| Formula | Space group | measured | Method | Remark | Result |
|---|---|---|---|---|---|
| FeRbSe<sub>2</sub> | I-4m2 | FeRbSe2 (C2/c): ordered moment = 2.66 μB (for Fe, moment perpendicular to chain) | r2SCAN | - | largest atom-resolved magnetic moment 3.48 μB; magnetic polarization J 0.00 T; energy of the lowest non-ferromagnetic order relative to the ferromagnetic state -408 meV per magnetic atom |
| CrNiLa<sub>2</sub>O<sub>6</sub> | P2<sub>1</sub>/c | - | r2SCAN+U | - | largest atom-resolved magnetic moment 1.75 μB; magnetic polarization J 0.40 T; energy of the lowest non-ferromagnetic order relative to the ferromagnetic state 8 meV per magnetic atom |
| Al<sub>2</sub>Mn<sub>2</sub>O<sub>7</sub> | C2/m | - | r2SCAN+U | the magnetic order is undecided | largest atom-resolved magnetic moment 2.66 μB; magnetic polarization J 0.63 T; energy of the lowest non-ferromagnetic order relative to the ferromagnetic state 0.0 meV per magnetic atom |
| Al<sub>2</sub>RuMn<sub>2</sub> | I4/mmm | - | r2SCAN | - | largest atom-resolved magnetic moment 3.58 μB; magnetic polarization J 0.00 T; magnitude of the spin polarisation P at the Fermi energy 0.0 %; energy of the lowest non-ferromagnetic order relative to the ferromagnetic state -27 meV per magnetic atom |
| CoNiF<sub>6</sub> | P-1 | - | r2SCAN+U | - | largest atom-resolved magnetic moment 3.05 μB; magnetic polarization J 0.00 T; energy of the lowest non-ferromagnetic order relative to the ferromagnetic state -50.7 meV per magnetic atom |
| PdCoAgCl<sub>6</sub> | Cm | - | r2SCAN+U | the magnetic order is undecided | largest atom-resolved magnetic moment 2.65 μB; energy of the lowest non-ferromagnetic order relative to the ferromagnetic state 0.0 meV per magnetic atom |
| CuFeF6 | R-3 | - | r2SCAN | - | largest atom-resolved magnetic moment 3.82 μB; magnetic polarization J 0.36 T |
| Eu<sub>4</sub>P<sub>2</sub>O | I4/mmm | - | r2SCAN+rVV10 | - | largest atom-resolved magnetic moment 6.79 μB; magnetic polarization J 1.94 T; magnitude of the spin polarisation P at the Fermi energy 91 %; energy of the lowest non-ferromagnetic order relative to the ferromagnetic state 14 meV per magnetic atom |
| CrKRbCl<sub>4</sub> | P2<sub>1</sub> | - | r2SCAN+rVV10 | - | largest atom-resolved magnetic moment 3.41 μB; magnetic polarization J 0.00 T; energy of the lowest non-ferromagnetic order relative to the ferromagnetic state -1.9 meV per magnetic atom |
| CuCdO<sub>4</sub>H<sub>4</sub> | Pm | - | r2SCAN+D4 | - | largest atom-resolved magnetic moment 0.70 μB; magnetic polarization J 0.00 T; energy of the lowest non-ferromagnetic order relative to the ferromagnetic state -6 meV per magnetic atom |
| MnLaK<sub>8</sub> | C2/m | - | r2SCAN | - | largest atom-resolved magnetic moment 3.66 μB; magnetic polarization J 0.00 T; magnitude of the spin polarisation P at the Fermi energy 0.0 %; energy of the lowest non-ferromagnetic order relative to the ferromagnetic state -6 meV per magnetic atom |
| Fe<sub>3</sub>Ti<sub>2</sub>SbTe | Fd-3m | - | PBEsol | the magnetic order is undecided | largest atom-resolved magnetic moment 0.70 μB; magnetic polarization J 0.17 T; magnitude of the spin polarisation P at the Fermi energy 69 %; energy of the lowest non-ferromagnetic order relative to the ferromagnetic state 4 meV per magnetic atom |
| RbCrH2O | C2 | - | r2SCAN | - | largest atom-resolved magnetic moment 2.12 μB; magnetic polarization J 0.00 T |
| Co<sub>4</sub>Fe<sub>8</sub>Lu | I4/mmm | - | PBE | - | largest atom-resolved magnetic moment 2.55 μB; magnetic polarization J 1.83 T; magnitude of the spin polarisation P at the Fermi energy 61 %; energy of the lowest non-ferromagnetic order relative to the ferromagnetic state 104 meV per magnetic atom |
| CrBa<sub>4</sub>O<sub>5</sub> | Cmcm | - | r2SCAN+U | - | largest atom-resolved magnetic moment 2.86 μB; magnetic polarization J 0.00 T; energy of the lowest non-ferromagnetic order relative to the ferromagnetic state -128 meV per magnetic atom |
| Fe<sub>2</sub>Sr<sub>8</sub>Sb<sub>2</sub>O<sub>7</sub> | R-3m | - | r2SCAN | the magnetic order is undecided | largest atom-resolved magnetic moment 2.68 μB; magnetic polarization J 0.17 T; magnitude of the spin polarisation P at the Fermi energy 15 %; energy of the lowest non-ferromagnetic order relative to the ferromagnetic state 0.0 meV per magnetic atom |
| TiBr<sub>2</sub> | P-3m1 | - | r2SCAN+rVV10 | - | largest atom-resolved magnetic moment 1.50 μB; magnetic polarization J 0.00 T |
| Pt<sub>3</sub>Ni<sub>2</sub>EuH<sub>3</sub> | P6mm | - | r2SCAN | - | largest atom-resolved magnetic moment 6.69 μB; magnetic polarization J 0.67 T; magnitude of the spin polarisation P at the Fermi energy 40 %; energy of the lowest non-ferromagnetic order relative to the ferromagnetic state 6 meV per magnetic atom |
| Fe<sub>3</sub>MoSi<sub>6</sub> | P-4c2 | - | r2SCAN | - | largest atom-resolved magnetic moment 1.38 μB; magnetic polarization J 0.18 T; magnitude of the spin polarisation P at the Fermi energy 99 %; energy of the lowest non-ferromagnetic order relative to the ferromagnetic state 40.3 meV per magnetic atom |
| VNa<sub>2</sub>O<sub>2</sub> | C2/m | - | r2SCAN | - | largest atom-resolved magnetic moment 1.70 μB; magnetic polarization J 0.02 T; magnitude of the spin polarisation P at the Fermi energy 8 %; energy of the lowest non-ferromagnetic order relative to the ferromagnetic state -16.1 meV per magnetic atom |
| VTiCsF<sub>6</sub> | F-43m | - | r2SCAN | - | largest atom-resolved magnetic moment 2.26 μB; magnetic polarization J 0.00 T |
| Cr<sub>2</sub>Tl<sub>3</sub>Cs<sub>3</sub>Se<sub>6</sub> | P-62m | - | PBE | - | largest atom-resolved magnetic moment 2.69 μB; magnetic polarization J 0.00 T; energy of the lowest non-ferromagnetic order relative to the ferromagnetic state -80 meV per magnetic atom |
| VNbTl<sub>2</sub>Br<sub>6</sub> | P2<sub>1</sub>/m | - | r2SCAN+U+rVV10 | - | largest atom-resolved magnetic moment 2.47 μB; magnetic polarization J 0.00 T |
| Ni<sub>7</sub>Co<sub>9</sub>H<sub>4</sub> | R3m | - | r2SCAN | - | largest atom-resolved magnetic moment 2.00 μB; magnetic polarization J 1.26 T; magnitude of the spin polarisation P at the Fermi energy 70 %; energy of the lowest non-ferromagnetic order relative to the ferromagnetic state 4 meV per magnetic atom |
| RbFeCl3 | C2/c | RbFeCl3 (P63/mmc): ordered moment = 2 μB (for Fe, 1.6 K, neutron powder diffraction) | r2SCAN+U+rVV10 | - | largest atom-resolved magnetic moment 3.59 μB; magnetic polarization J 0.00 T; energy of the lowest non-ferromagnetic order relative to the ferromagnetic state -1 meV per magnetic atom |
| Fe<sub>4</sub>Na<sub>3</sub>Sb<sub>4</sub> | I4mm | - | r2SCAN | - | largest atom-resolved magnetic moment 3.02 μB; magnetic polarization J 0.00 T; magnitude of the spin polarisation P at the Fermi energy 0.0 %; energy of the lowest non-ferromagnetic order relative to the ferromagnetic state -158 meV per magnetic atom |
| CuMn<sub>3</sub>LiP<sub>3</sub> | Pmn2<sub>1</sub> | - | r2SCAN | - | largest atom-resolved magnetic moment 3.61 μB; magnetic polarization J 0.00 T; magnitude of the spin polarisation P at the Fermi energy 0.0 %; energy of the lowest non-ferromagnetic order relative to the ferromagnetic state -367 meV per magnetic atom |
| NbCrCl<sub>6</sub> | C2 | - | r2SCAN+U+rVV10 | the magnetic order is undecided | largest atom-resolved magnetic moment 3.40 μB; magnetic polarization J 0.29 T; energy of the lowest non-ferromagnetic order relative to the ferromagnetic state 0.0 meV per magnetic atom |
| Mn<sub>3</sub>KO<sub>4</sub> | I-4 | - | HSE06 | - | largest atom-resolved magnetic moment 4.03 μB; magnetic polarization J 0.43 T; energy of the lowest non-ferromagnetic order relative to the ferromagnetic state -97 meV per magnetic atom |
| La4Bi3 | I-43d | - | r2SCAN | - | largest atom-resolved magnetic moment 0.30 μB; magnetic polarization J 0.13 T; magnitude of the spin polarisation P at the Fermi energy 8 %; energy of the lowest non-ferromagnetic order relative to the ferromagnetic state 15 meV per magnetic atom |
| orthorhombic CuGeO<sub>3</sub> | - | - | r2SCAN+rVV10 | - | largest atom-resolved magnetic moment 0.69 μB; magnetic polarization J 0.00 T; energy of the lowest non-ferromagnetic order relative to the ferromagnetic state -24.1 meV per magnetic atom |
| KNiAsO4 | R-3 | ordered moment = 1.8 μB (for Ni, neutron powder diffraction) | r2SCAN+U | - | largest atom-resolved magnetic moment 1.71 μB; magnetic polarization J 0.00 T; energy of the lowest non-ferromagnetic order relative to the ferromagnetic state -3 meV per magnetic atom |